DFT results

Ba2Cu2ThS5 [C2/m] / hybrid DFT (HSE06) / calculated E_g: 1.66 eV; vs experiment: band gap = 1.86 eV (single crystal, single-crystal optical measurement)
Hf3N4 [Pnma] / DFT (r2SCAN) / magnetic moment per atom: 0.00 μ_B/atom
NaCd2 [P6/mmm], (11-22) surface / DFT (PBEsol) / specific surface energy: 0.46 J m-2
Ti3Si2 [P4/mbm] / phonons alone in r2SCAN, at 300 K / mean free path of conduction electrons at 300 K with the r2SCAN meta-GGA: 4.5 nm